DFT results

crystal	symmetry	case	theory	remark	result	measured
AgPdCaSi2	I-4m2, no. 119	-	LAK	-	density of electronic states g(E) within roughly 0.2 eV on either side of the Fermi level 0.414 states/eV per atom	-
CdHgSTe	R3m, no. 160	under biaxial strain of -1% in the (0001) plane	r2SCAN	-	a 4.378 angstrom; cell length c 21.82 angstrom; volumetric mass density 6.503 g/cm^3; mean NN distance 2.619 angstrom; distance from mercury to the closest atom in its first coordination shell 2.644 angstrom; first-shell Hg bond distance (max.) 2.818 angstrom	-
Ca3BaO12	C2, no. 5	-	SevenNet-l3i5 (machine-learned potential)	-	cell volume per atom 14.2 Å^3/atom	-
Fe6PtPd	C2/m	C2/m order	r2SCAN	doubtful: it relaxed to a cell whose proportions differ from the given one's by over 8%	magnetic moment per atom 2.30 μB per atom	-
ErSeBr	Pmmn, no. 59	-	PBE0-1/3	not the ground state	magnetic moment per atom 1.00 μB per atom	-
Mo3Te4	R-3	-	r2SCAN	-	a 10.38 angstrom; cell length c 11.90 angstrom; volumetric mass density 7.160 g/cm^3; mean NN distance 2.714 angstrom; distance from tellurium to the closest atom in its first coordination shell 2.741 angstrom; first-shell Te bond distance (max.) 2.894 angstrom	a = 10.179, c = 11.674 Å (293 K, diffraction)
CoPt4CrP	P4/mmm, no. 123	-	r2SCAN+rVV10	doubtful: it includes the strain energy of another functional's geometry	formation energy per atom -0.32 eV atom⁻¹	-
MoCoGaC	P-6m2	-	PBEsol	-	compression modulus 210 GPa	-
Sb4SSeTe4	-	sheet, -1% uniaxial strain along a shortest lattice vector	HSE06@PBE	doubtful	conduction band minimum below the vacuum level 3.89 eV	-
CrGa	Pm-3m	-	MACE-MPA-0 (machine-learned potential)	-	VRH shear modulus G 46.23 GPa; Young's modulus E in the Hill approximation 120.7 GPa; Poisson's ratio (Hill) 0.306	-
AlWO4	C2/m, no. 12	-	mBJ	-	median of the optical transition energies 6.754 eV	-
K2ZrTiO6	Cm	-0.8% uniaxial strain along [100]	PET-OMAD-S (machine-learned potential)	-	cell volume per atom 13.1 Å^3/atom	-
Al3La4	R-3, no. 148	-	PBEsol	-	cell volume per atom 27.1 Å^3/atom	-
TiRu6Si5	Cmmm	+0.5% uniaxial strain along [010]	PBEsol	-	cell volume per atom 12.6 Å^3/atom	-
Hg5Se4Te	Immm, no. 71	-	TASK	doubtful	density of electronic states g(E) within roughly 0.2 eV on either side of the Fermi level 0.427 states/eV per atom	-
Y6As2Sb3Bi	C2/m	-1.5% biaxial strain in the (001) plane	PET-OMAD-S (machine-learned potential)	-	cell volume per atom 26.7 Å^3/atom	-
Be3SeTe2	Cc, no. 9	-	HSE03	-	calculated energy gap 2.63 eV	-
Ni4PtRu2Mn	P4/mmm, no. 123	-	PBEsol	-	single-crystal elastic constant C13 200.9 GPa; single-crystal elastic constant C33 324.3 GPa; single-crystal elastic constant C44 161.4 GPa; largest local magnetic moment (spin contribution) 2.552 Bohr magnetons; Poisson's ratio (Hill) 0.301; polycrystalline P-wave velocity 5.770 km s⁻¹	-
KRbCd2Rh2Cl12	C2	-	PET-OMat-S (machine-learned potential)	-	lowest zone-center optical phonon frequency (negative if imaginary) 18.15 1/cm	-
Al3Fe2RhTa3	P-62m, no. 189	-	r2SCAN	-	formation energy per atom -0.32 eV atom⁻¹	-
NbSe2Cl2	-	two-dimensional (2D) nanosheet, +2% in-plane uniaxial strain perpendicular to the shortest lattice vector	PET-MAD-S 1.6 (machine-learned potential)	-	strain energy 2.441 meV per atom; 2D uniaxial stress σ (positive in tension) 1.058 N/m	-
Al6In2Sb5As3	P3m1, no. 156	under biaxial strain of -1% in the (0001) plane	r2SCAN	-	median of the optical transition energies 4.053 eV; strain energy 2.315 meV per atom; average in-plane stress (σxx + σyy)/2 (tensile > 0) -1.325 GPa	-
C4H12Br4FeP	F-43m, no. 216	under biaxial strain of -1% in the (001) plane	SevenNet-l3i5+D3(BJ) (machine-learned potential)	-	lowest zone-center optical phonon frequency (negative if imaginary) 38.64 1/cm	-
VMoP2	P-6m2	-	HSE06	-	calculated energy gap 0.00 eV	-
PdBaO3	P63/mmc, no. 194	-	vdW-DF3-opt2	doubtful: the cell is unstable against strain in DFT	single-crystal elastic constant C11 145.5 GPa; single-crystal elastic constant C12 55.63 GPa; single-crystal elastic constant C13 37.14 GPa; single-crystal elastic constant C33 203.6 GPa; single-crystal elastic constant C44 -14.62 GPa	-
Co6Hf3B3Si2Ge	Fmm2, no. 42	-	PBEsol	-	cell volume per atom 11.5 Å^3/atom	-
ZnHgBe2TeSe3	Cm, no. 8	under biaxial strain of +1.6% in the (001) plane	r2SCAN	-	hole conductivity effective mass (directional harmonic mean) 0.361 m₀; strain energy 3.808 meV per atom; average in-plane stress (σxx + σyy)/2 (tensile > 0) 1.691 GPa	-
ζ-Ti4N3	-	-	r2SCAN-L	-	calculated energy gap 0.00 eV	-
MgGeSbAs	P1, no. 1	-	HSE06	doubtful: it includes the strain energy of another functional's geometry	formation energy per atom -0.16 eV atom⁻¹	-
AlLa2Si2	Immm, no. 71	-	MACE-MPA-0 (machine-learned potential)	without LO-TO splitting	highest Γ-point phonon frequency 281 1/cm	-
Nb3Ta3HfC7	R3m, no. 160	under an applied pressure of 7.5 GPa	r2SCAN	-	density of electronic states g(E) within roughly 0.4 eV on either side of the Fermi level 0.293 states/eV per atom	-
Al2SeS	R3m, no. 160	-	PET-OMat-S+D3(BJ) (machine-learned potential)	-	formation energy per atom -0.77 eV atom⁻¹	-